Compound; Symmetry; Functional; Result; observed
BaRhP; P213, no. 198; r2SCAN+rVV10; formation energy -1.14 eV atom⁻¹; -
Na3VS4; I-43m, no. 217; HSE06; calculated electronic band gap 1.98 eV; Na3VS4 (P-421c): optical gap = 2.1 eV (roughly, at an unstated temperature, by diffuse reflectance, on a powder)
ZrIrP; Pnma; HSE06; calculated electronic band gap 0.00 eV; -
BaCu3V2O8(OH)2; C2/m, no. 12; r2SCAN; "ρ 4.69 g/cc; energy relative to the most stable decomposition products -8 meV/atom; E_coh 4.98 eV atom⁻¹"; BaCu3V2O8(OH)2 (vesignieite): density = 4.682 g/cm³ (single crystal, calculated specific gravity, X-ray cell)
Ca2FeN2; C2/m, no. 12; r2SCAN; "ρ 3.49 g/cc; energy relative to the most stable decomposition products -27 meV/atom; E_coh 4.58 eV atom⁻¹"; -
Cs2Zn3S4; C222, no. 21; r2SCAN+rVV10; net spin moment 0.00 μB per atom; -
Sc2InCl4F3; P2/m, no. 10; r2SCAN+rVV10; formation energy -2.90 eV atom⁻¹; -
rosiaite-type MnSb2O6; -; r2SCAN+U; ρ 5.96 g/cc; -